Calculated properties

[DFT-PBEsol] bcc potassium, (110)-plane biaxial strain: -1.6%: calculated band gap = 0.0 eV; vs measured: unstrained K (bcc, Im-3m): band gap = 0 eV (a metal, no gap)
[GW (G0W0 from PBE)] cubic Mg3ZnO4 [Pm-3m, No. 221], (001)-plane biaxial strain: -3%: calculated band gap = 4.5 eV
[DFT-PBEsol] hexagonal InPd2Sb [P-6m2, No. 187], fixed InCu2Sb cell: density of states within about 0.2 eV of the Fermi level = 0.410 states/eV per atom, mean Fermi velocity = 8.978 10⁵ m/s, Drude plasma energy (mean over directions) = 7.294 eV, Drude plasma energy (in the basal plane) = 8.227 eV, Drude plasma energy (along c) = 4.922 eV, resistivity times mean free path, ρλ (mean over directions) = 9.047 10⁻¹⁶ Ω m²
[DFT-PBEsol] fcc indium: calculated band gap = 0.0 eV; vs measured: In (phase not stated): band gap = 0 eV (a metal, no gap)
[DFT (LDA)] tetragonal GaAlP2 [P-4m2, No. 115] (remark: doubtful): mean electron effective mass = 0.43 m_e
[DFT-PBEsol] tetragonal TiRuGe [P4/nmm, No. 129]: lattice constant a = 3.945 Å, lattice constant c = 6.067 Å, density = 7.793 g/cm³, mean distance to the nearest neighbour = 2.580 Å
[DFT-PBEsol] MgZnO2 [P4/mmm], +3% shear strain between [001] and [100]: longitudinal speed of sound in a polycrystal = 7.546 km/s, transverse speed of sound in a polycrystal = 4.256 km/s, elastic Debye temperature = 664.5 K
[GW (G0W0 from PBE)] villiaumite (sodium fluoride), (001) biaxial strain, ε_∥ = +1%, ε_⊥ = 0: calculated smallest direct gap = 10.44 eV; vs measured: unstrained NaF (NaCl structure, Fm-3m): band gap = 11.6 eV
[DFT-PBE] TiAgRu2 [I-4m2]: formation energy = 0.1 eV/atom
[PW91] C15 HfZn2 [Fd-3m, No. 227]: density of states within about 0.2 eV of the Fermi level = 1.155 states/eV per atom
[TPSS] cubic HfNi2Al [Fm-3m, No. 225], fixed HfPd2Al cell: density of states within about 0.2 eV of the Fermi level = 0.782 states/eV per atom, mean Fermi velocity = 3.722 10⁵ m/s, largest spin moment on one atom = 0.000 μB
[DFT (LDA)] cubic W (tungsten) [Im-3m, No. 229]: volume = 15 Å³/atom; vs measured: volume = 15.85 Å³/atom (298 K, diffraction)
[DFT-PBEsol] rock-salt YSe [Fm-3m]: volume = 23 Å³/atom; vs measured: volume = 23.19 Å³/atom (diffraction)
[PET-OMAD-S (machine-learned potential)] zincblende zinc sulfide, P = 7.5 GPa: bulk modulus = 109 GPa; vs measured: ZnS (sphalerite, F-43m) at ambient pressure: bulk modulus = 75.2 GPa
[DFT-PBEsol] B2 rhodium aluminide (remark: doubtful): density of states within about 0.4 eV of the Fermi level = 0.287 states/eV per atom
[PET-OMat-S (machine-learned potential)] cubic NaSbF6 (sodium hexafluoroantimonate) [Fm-3m, No. 225], under uniaxial strain of +3% in the [111] direction, other dimensions fixed: energy relative to the unstrained cell = 1.498 meV/atom, uniaxial stress, positive in tension = 0.812 GPa
[DFT-PBE] antifluorite lithium selenide, +1% axial strain in the [111] direction: calculated smallest direct gap = 3.305 eV
[PET-OMAD-S (machine-learned potential)] monoclinic Na2LiY3S6 [C2/m, No. 12]: shear modulus (Hill average) = 27.94 GPa, Young's modulus (Hill average) = 69.97 GPa, highest zone-centre vibration of the computed cell = 275.3 cm⁻¹, energy of mixing from NaYS2 and LiYS2 in the R-3m structure = 9.142 meV/atom, Poisson's ratio (Hill average) = 0.252, longitudinal speed of sound in a polycrystal = 5.046 km/s
[DFT-PBEsol] Ti2AlC MAX phase [P63/mmc, No. 194], (0001)-plane biaxial strain: +1%: lattice constant a = 3.068 Å, lattice constant c = 13.57 Å, density = 4.045 g/cm³, mean distance to the nearest neighbour = 2.294 Å, shortest distance from Ti to its first shell of neighbours = 2.100 Å, longest distance from Ti to its first shell of neighbours = 2.100 Å; vs measured: unstrained Ti2AlC (211 MAX phase, P63/mmc): density = 4.1 g/cm³; unstrained Ti2AlC (MAX phase, P63/mmc): a = 3.04, c = 13.6 Å
[PET-OMAD-S (machine-learned potential)] rocksalt tantalum carbide [Fm-3m, No. 225], P = 2.5 GPa: longitudinal speed of sound in a polycrystal = 5.991 km/s, transverse speed of sound in a polycrystal = 3.282 km/s, elastic Debye temperature = 492.0 K; vs measured: TaC (NaCl type, Fm-3m) at ambient pressure: Debye temperature = 572 K (from elastic constants)
[DFT-PBEsol] tetragonal Cu2RhPt [P4mm, No. 99]: elastic constant C13 = 192.0 GPa, elastic constant C33 = 239.2 GPa, elastic constant C44 = 124.7 GPa, Drude plasma energy (mean over directions) = 5.495 eV, Drude plasma energy (in the basal plane) = 5.903 eV, Drude plasma energy (along c) = 4.572 eV
[DFT-PBEsol] hcp rhenium [P63/mmc, No. 194], P = 7.5 GPa: phonon-limited resistivity at 300 K = 11 μΩ cm; vs measured: Re (P63/mmc) at ambient pressure: resistivity = 18.7 μΩ cm (293 K)
[PET-OMat-S (machine-learned potential)] zincblende silicon carbide, (110) biaxial strain, ε_∥ = +4.5%, ε_⊥ = 0: energy relative to the unstrained cell = 66.25 meV/atom, mean in-plane stress, positive in tension = 20.39 GPa
[DFT-r2SCAN] rhombohedral CsO3Cl [R3m, No. 160]: density = 3.699 g/cm³, mean distance to the nearest neighbour = 1.838 Å, lattice constant a = 6.416 Å, lattice constant c = 8.174 Å, mean distance from the Cs site to its 9 nearest neighbours = 3.259 Å; vs measured: density = 3.57 g/cm³ (hexagonal, 298 K), a = 6.424, c = 8.254 Å (298 K, diffraction)
[TPSS] CaAl2C2 [P-3m1]: mean electron effective mass = 0.38 m_e
[PET-MAD-S 1.6 (machine-learned potential)] Ga3AlP4 [P-43m]: mean lattice thermal conductivity at 300 K = 51.48 W/(m K), mean lattice thermal conductivity at 300 K with a single isotope of each element = 53.27 W/(m K)
[DFT-PBE] hexagonal LaGeSi [P63/mmc, No. 194]: density of states within about 0.2 eV of the Fermi level = 0.720 states/eV per atom
[GW (G0W0 from PBE)] tetragonal PtS (platinum(II) sulfide) [P42/mmc, No. 131], P = 3 GPa: calculated smallest direct gap = 1.231 eV; vs measured: PtS (P42/mmc) at ambient pressure: band gap = 0.64 eV (thermal gap)
[DFT-r2SCAN] cubic CoGe (cobalt monogermanide) [Pm-3m, No. 221]: bulk modulus = 174 GPa
[DFT-PBE] tetragonal B3N2As [I-4m2, No. 119]: volume = 8 Å³/atom
[HSE06@PBE] 1T-tin diselenide [P-3m1, No. 164]: calculated smallest direct gap = 1.402 eV; vs measured: smallest direct gap = 1.62 eV (CdI2 type, single crystal, 300 K, forbidden direct transitions, optical absorption edge)
[DFT-r2SCAN] zincite (zinc oxide), (0001)-plane biaxial strain: +2.4%: mean electron effective mass = 0.19 m_e; vs measured: unstrained ZnO (P63mc): electron mass = 0.27 m_e (mean value)